Calculated properties

With DFT (PBEsol), we obtain for a sheet of BiSb3Te6 (+1% biaxial strain in its plane) (remark: doubtful: the k-points may have missed a band edge, or a crossing of bands) a computed electronic band gap of 0.6 eV.
Calculations on Ge2 Nb1 Si2 Ti3 [#47] with DFT (PBEsol) yield an enthalpy of formation of -0.5 eV per atom.
With DFT (PBE), we obtain for Co7 Pd3 [#156] ([1-100] axis strained uniaxially by +0.5%) a cell volume per atom of 12 A^3/atom.
With DFT (PBE), we obtain for Bi2 Fe2 Rb1 [#139] (treated as non-magnetic) (remark: doubtful: it includes the strain energy of another functional's geometry) a relative energy vs. the run started from ferromagnetic order of 519.1 meV per Fe atom.
With DFT (PBE), we obtain for ordered Sn0.5Si0.5O2 [#113] a bulk modulus B0 of 205 GPa.
Calculations on 2H-Si0.5Ge0.5 ([1-100] axis strained uniaxially by +1%) with DFT (PBE) yield a computed electronic band gap of 0.3 eV. Experimentally, Si0.5Ge0.5 (alloy, amorphous) has an optical gap of 1.45 eV (film, hydrogenated a-Si,Ge:H, about 50 at.% Ge, glow discharge, Tauc plot).
With PET-OMAD-S (machine-learned potential), we obtain for As3 Mo1 Ta1 W1 [#156] an elastic stiffness c44 of 155.6 GPa, a polycrystalline Poisson's ratio ν (Hill average) of 0.279, a longitudinal wave velocity of the polycrystalline aggregate of 5.239 km/s, a transverse wave speed cT in a polycrystalline solid of 2.901 km/s and a Debye characteristic temperature from elastic data of 380.3 K.
With DFT (PBEsol), we obtain for Al1 In1 O3 [#221] a bulk modulus B0 of 196 GPa.
With DFT (PBE), we obtain for Al2 Hf1 O6 Sn1 [#123] an enthalpy of formation of -2.5 eV per atom.
Calculations on Mn3 Ni4 Pd1 [#65] with MACE-MPA-0 (machine-learned potential) yield a modulus of rigidity (Hill average) of 49.11 GPa and an isotropic Young's modulus in the Voigt–Reuss–Hill (VRH) scheme of 132.1 GPa.
With DFT-LDA, we obtain for B1 ZnO an enthalpy of formation of -1.5 eV per atom. In experiments on ZnO (zincite, P63mc), the formation enthalpy is -1.8048 eV/atom (298 K).
Calculations on GeSi2O6 [C2] (-1.6% uniaxial strain along [001]) with DFT (PBEsol) yield a length of lattice vector a of 8.707 Å, a lattice constant b of 4.932 Å, a c lattice constant of 5.434 Å, a ρ of 3.200 g/cc, a mean nearest-neighbour (NN) spacing of 1.649 Å and a min. Si–1NN distance of 1.632 Å.
With GFN1-xTB (tight binding), we obtain for Al1 Ga5 P6 [#6] (-3% (001) biaxial strain) a cell volume per atom of 21 A^3/atom.
With DFT (PBEsol), we obtain for ordered In0.5Al0.5P0.75As0.25 [#38] (cell parameters taken from Ga2Al2P3As) a mean nearest-neighbour (NN) spacing of 2.343 Å and a mean distance between the indium site and the 4 closest atoms of 2.461 Å.
Calculations on Mo2 Ni1 [#225] with r2SCAN meta-GGA yield an enthalpy of formation of 0.7 eV per atom.
Calculations on Ca1 Ir1 O3 [#63] with DFT (PBEsol) yield a near-Fermi-level density of states (DOS, window half-width ≈ 0.2 eV) of 0.658 states/eV per atom.
Calculations on K1 Li1 Te1 [#129] (-1.5% (001) biaxial strain) with DFT (PBEsol) yield an E_strain of 1.707 meV/atom and an average in-plane stress (tensile positive) of -0.594 GPa.
Calculations on O6 Sn1 Sr2 Zr1 [#87] with r2SCAN meta-GGA yield an electron effective mass of 0.53 m₀.
With DFT (PBE), we obtain for CdZnSnO4 [Pmc21] (at 4 GPa) (remark: doubtful) a hole effective mass (harmonic mean over directions) of 2.330 m₀.
Calculations on ZrSi2 [Fddd] (-3% biaxial strain in the (001) plane) with DFT (PBEsol) yield a length of lattice vector a of 4.911 Å, a lattice constant b of 8.331 Å, a c lattice constant of 9.020 Å, a ρ of 5.306 g/cc, a mean nearest-neighbour (NN) spacing of 2.635 Å and a min. Zr–1NN distance of 2.683 Å. Measurements on unstrained ZrSi2 (orthorhombic, Cmcm) find a density of 4860 kg/m³, or 4.86 g/cm³.
Calculations on Al1 Cl3 [#12] (+1% (001) biaxial strain) with PBEsol+D3 yield a cell volume per atom of 22 A^3/atom. Experimentally, unstrained Al1 Cl3 (C2/m) has a volume of 22.09 Å³/atom (diffraction).
With DFT (PBE), we obtain for In [Pmmn] (at 1 GPa) a computed electronic band gap of 0.0 eV. In the lab, In (I4/mmm) at ambient pressure shows a band gap of 0 eV (a metal, no gap).
Calculations on Zn4ZrP2Bi2 [P4/mmm] with DFT-LDA yield a near-Fermi-level density of states (DOS, window half-width ≈ 0.2 eV) of 0.281 states/eV per atom.
Calculations on ordered Cd0.5Zn0.5SnO3 [#146] ([11-20] axis strained uniaxially by -1%) with HSE06@PBE yield a computed electronic band gap of 3.0 eV.
With GW (G0W0 from PBEsol), we obtain for 4H-SiC [P63mc] (-4.5% biaxial strain in the (0001) plane, other dimensions held) a computed electronic band gap of 2.8 eV. In the lab, unstrained SiC (4H, P63mc) shows a band gap of 3.26 eV (300 K).
With DFT (PBE), we obtain for Sc3Y2GaN6 [R3] (remark: without LO-TO splitting) a highest-frequency Γ mode without LO–TO splitting of 623 cm-1.
Calculations on Nb1 O5 V1 [#8] (under biaxial strain of -3.6% in the (001) plane, other dimensions fixed) with r2SCAN meta-GGA (remark: doubtful) yield a hole effective mass (harmonic mean over directions) of 1.930 m₀.
With DFT (PBEsol), we obtain for N1 Nb1 [#225] a cell volume per atom of 10 A^3/atom. As measured, it has a volume of 10.52 Å³/atom (diffraction).
Calculations on SnGe4Se5 [Cm] (-3% biaxial strain in the (001) plane) with DFT (PBEsol) yield a longest Se–X distance (X = first-shell neighbor) of 3.049 Å and a strain perpendicular to the (001) plane of 3.845 %.
Calculations on As8 Os1 Ru3 [#12] with PET-OMat-S (machine-learned potential) yield an enthalpy of formation of -0.3 eV per atom.
With DFT (PBEsol), we obtain for Co5 Ni1 Ti4 [#123] (-1% (110) biaxial strain) a length of lattice vector a of 2.979 Å, a c lattice constant of 13.49 Å, a ρ of 7.557 g/cc, a mean nearest-neighbour (NN) spacing of 2.458 Å, a min. Co–1NN distance of 2.419 Å and a longest Co–X distance (X = first-shell neighbor) of 2.979 Å.
Calculations on Co1 Mn1 Ni5 Pt1 [#47] (-1% (001) biaxial strain) with DFT (PBE) yield a length of lattice vector a of 3.614 Å, a lattice constant b of 5.036 Å, a c lattice constant of 5.145 Å, a ρ of 10.68 g/cc, a mean nearest-neighbour (NN) spacing of 2.508 Å and a min. Ni–1NN distance of 2.499 Å.